First-principles data

antiperovskite Gd₃AlC (+1% biaxial (001) strain at constant perpendicular cell length) was studied in revPBE, where its largest spin moment on one atom equals 7.212 μB. NaAgCuF₄ in No. 7 was studied in PBE+D3, where its largest spin moment on one atom equals 0.693 μB. Within DFT-PBE, Na3LiFe4S8 in P1 is found to have a largest spin moment on one atom of 3.009 μB. Within DFT-PBEsol, LaTiO₃ in No. 164 is found to have a largest spin moment on one atom of 0.097 μB. Measurements on LaTiO3 (orthorhombically distorted perovskite, Pnma) find an ordered moment of 0.46 μB (for Ti, neutron scattering). Within PBE+U, Ca₆Y₂Cr₄O₁₅ in No. 5 is found to have a largest spin moment on one atom of 2.920 μB. Within DFT-PBE, AgCrSe2 in R3m (-3% biaxial strain in the (11-20) plane) is found to have a largest spin moment on one atom of 2.784 μB, an energy relative to the unstrained cell of 15.64 meV/atom and a mean in-plane stress, positive in tension of -3.848 GPa. In experiments on unstrained AgCrSe2 (R3m), the ordered moment is 2.55 μB (for Cr, powder neutron diffraction). Sr₂HfRuO₆ in No. 12 was studied in DFT-PBEsol (remark: doubtful), where its largest spin moment on one atom equals 1.381 μB. Within DFT (LDA), Cd₂MnTe₃ in No. 8 (uniaxially strained by +2% along [010]) is found to have a largest spin moment on one atom of 4.561 μB. MnV₂O₆ in No. 12 (under an applied pressure of 16 GPa) was studied in hybrid DFT (HSE06), where its largest spin moment on one atom equals 4.328 μB. MgNiTi2O6 in R3 (+1% biaxial strain in the (0001) plane) was studied in DFT-PBEsol, where its largest spin moment on one atom equals 1.499 μB, its energy relative to the unstrained cell equals 2.392 meV/atom and its mean in-plane stress, positive in tension equals 3.972 GPa. Within DFT (LDA), MgMn₂Se₄ in No. 227 is found to have a largest spin moment on one atom of 2.103 μB. Within hybrid DFT (HSE06), Zr₂WVO₈ in No. 65 ((001)-plane biaxial strain: -1.5%) is found to have a largest spin moment on one atom of 2.330 μB. Na₅Ni₉As₇ in No. 174 was studied in DFT-PBE, where its largest spin moment on one atom equals 0.000 μB. Within DFT (LDA), La₂NiSnO₆ in No. 123 (in the La₂NiGeO₆ lattice) (remark: doubtful) is found to have a largest spin moment on one atom of 0.413 μB. TlCrF₅ in No. 31 was studied in DFT (r2SCAN), where its largest spin moment on one atom equals 2.880 μB. Within DFT (r2SCAN), K₆Mn₂O₇ in No. 14 is found to have a largest spin moment on one atom of 2.600 μB. SrInCrO4 in Pnma was studied in PBE+U, where its largest spin moment on one atom equals 1.130 μB. VNF in No. 65 was studied in DFT-PBEsol (remark: not the ground state; doubtful), where its largest spin moment on one atom equals 1.044 μB. NbFeBi in No. 216 (in the NbFeSb lattice) was studied in DFT-PBEsol, where its largest spin moment on one atom equals 0.000 μB, its Poisson's ratio (Hill average) equals 0.342, its longitudinal speed of sound in a polycrystal equals 5.206 km/s, its transverse speed of sound in a polycrystal equals 2.552 km/s and its elastic Debye temperature equals 331.9 K. Sr2Cr4O9F2 in C2/m was studied in PBE+U, where its largest spin moment on one atom equals 2.270 μB. Mn2Sn2O7 in Fd-3m was studied in PBE+U, where its largest spin moment on one atom equals 4.410 μB. Within DFT-PBE, CaCo4O8 in R-3m (+2% uniaxial strain along [0001]) is found to have a largest spin moment on one atom of 0.437 μB. Within DFT (r2SCAN), CdMnSi₂O₆ in No. 15 is found to have a largest spin moment on one atom of 4.530 μB. Cs3CoBr5 in I4/mcm (+1% biaxial strain in the (001) plane) was studied in DFT-PBE, where its largest spin moment on one atom equals 2.373 μB, its energy relative to the unstrained cell equals 0.325 meV/atom and its mean in-plane stress, positive in tension equals 0.117 GPa. EuAgBi in No. 194 ((0001)-plane biaxial strain: +1%) was studied in DFT-PBEsol, where its largest spin moment on one atom equals 6.598 μB, its energy relative to the unstrained cell equals 1.916 meV/atom and its mean in-plane stress, positive in tension equals 1.161 GPa. Within DFT-PBE, MnAl₃BC₂ in No. 194 is found to have a largest spin moment on one atom of 2.630 μB. CaLaNiO4 in Cmcm was studied in PBE+U, where its largest spin moment on one atom equals 1.370 μB. Mn₂HfTiO₆ in No. 146 ((0001)-plane biaxial strain: +1%) was studied in DFT (LDA), where its largest spin moment on one atom equals 4.093 μB, its energy relative to the unstrained cell equals 1.689 meV/atom and its mean in-plane stress, positive in tension equals 2.797 GPa. Na₄LuCrO₅ in No. 63 was studied in DFT (r2SCAN), where its largest spin moment on one atom equals 2.820 μB. Within r2SCAN+rVV10, Li3Fe3TeO8 in R-3m (+1.6% uniaxial strain along [0001]) is found to have a largest spin moment on one atom of 3.835 μB. BaScFe₂O₅ in No. 129 was studied in DFT (r2SCAN), where its largest spin moment on one atom equals 3.860 μB. Ba₂Co₃O₅ in No. 71 was studied in DFT (r2SCAN), where its largest spin moment on one atom equals 2.480 μB.